crystal & space group & system & theory & remark & result & measured \\
\hline
triclinic SrSbVO₅ & P1̄, No. 2 & -2% (100) biaxial strain & HSE06 & - & longest distance from V to its first shell of neighbours 1.749 Å; strain normal to the (100) plane 0.883 % & - \\
monoclinic C₃H₆N₈O & P2₁/c, No. 14 & P = 1 GPa & r²SCANh & - & computed smallest direct gap 4.101 eV & - \\
OsFeP2 & P21/m & - & PBEsol+DMFT & - & computed band gap 0.0 eV & - \\
cubic Hf₃Al & Pm3̄n, No. 223 & - & HISS & - & bulk modulus 109 GPa & - \\
trigonal GeHgS₂ & P3m1, No. 156 & - & LDA & doubtful: it includes the strain energy of another functional's geometry & energy of formation -0.2 eV per atom & - \\
triclinic CsRbCd₂SbAs & P1, No. 1 & - & HSE06 & - & energy of formation -0.5 eV per atom & - \\
cubic CoBiO₃ & Pm3̄m, No. 221 & - & r2SCAN & - & largest spin moment on one atom 0.000 μB; density of states within about 0.2 eV of the Fermi level 0.169 states/eV per atom & CoBiO3 (tetragonal, P4mm): ordered moment = 2.93 μB (for Co, 300 K) \\
K3NbO4 & I-42m & - & PBEsol & doubtful & hole mass (harmonic mean over directions) 5.106 m_e & - \\
monoclinic Au₆In₂Sn & C2/m, No. 12 & - & HSE06 & - & volume 20 Å³ per atom & - \\
LaLuO3 & Pnma & - & HSE06 & - & lattice constant a 6.011 Å; lattice constant b 8.397 Å; lattice constant c 5.810 Å; density 8.197 g/cm³; mean distance to the nearest neighbour 2.242 Å & - \\
Ga4BPAs4 & Imm2 & - & HSE06 & - & computed smallest direct gap 0.963 eV & - \\
rhombohedral Sr₂NI & R3̄m, No. 166 & - & PBEsol & doubtful & hole mass (harmonic mean over directions) 2.955 m_e & - \\
tetragonal Pb₃O₄ & - & -2.4% strain applied along the [110] axis & GW (G₀W₀@r²SCAN) & - & computed band gap 2.2 eV & Pb3O4 (P42/mbc): band gap = 2.1 eV (n-type) \\
monoclinic Mg₂CdZnTe₄ & Pm, No. 6 & - & PBEsol & - & hole mass (harmonic mean over directions) 0.255 m_e & - \\
rhombohedral Au₆Al & R3̄, No. 148 & P = 20 GPa & PBEsol & - & density of states within about 0.2 eV of the Fermi level 0.286 states/eV per atom & - \\
hexagonal Sc₃Zr₃VBi₂ & P6̄2m, No. 189 & - & r²SCAN+SOC & - & energy of formation -0.3 eV per atom & - \\
orthorhombic Na₂NiO₂ & Immm, No. 71 & -1.5% (100) biaxial strain & r2SCAN & - & volume 12 Å³ per atom & unstrained Na2NiO2 (Cmc21): volume = 11.84 Å³/atom (diffraction) \\
tetragonal RhPt₅ & P4/mmm, No. 123 & +4.5% (001) biaxial strain & r2SCAN & doubtful & energy relative to the unstrained cell 38.96 meV/atom & - \\
rhombohedral Sn₂GeS₆ & R3̄, No. 148 & - & r²SCAN+rVV10 & - & hole mass (harmonic mean over directions) 1.464 m_e & - \\
C9H8BrNO & P-1 & - & r²SCAN+D3(BJ) & - & longest distance from C to its first shell of neighbours 1.503 Å & - \\
monoclinic Cr₃Co₇ & C2/m, No. 12 & - & r2SCAN & - & β of the conventional cell 101.1 ° & - \\
Zn4SSe2Te & Pmm2 & at 2 GPa & PBEsol & - & volume 22 Å³ per atom & - \\
trigonal VSn₂PtSe₈ & P3m1, No. 156 & -0.8% strain applied along the [0001] axis & PBEsol+DMFT & - & largest lasting moment of a d shell in the paramagnet 1.671 μB; largest instantaneous moment of a d shell 2.260 μB; mass enhancement of the quasiparticles 2.797 & - \\
monoclinic Cu₂InAlO₄ & P2/m, No. 10 & P = 3 GPa & PBEsol & doubtful & mean electronic relative permittivity 5.521; long-wavelength refractive index (mean over directions) 2.350 & - \\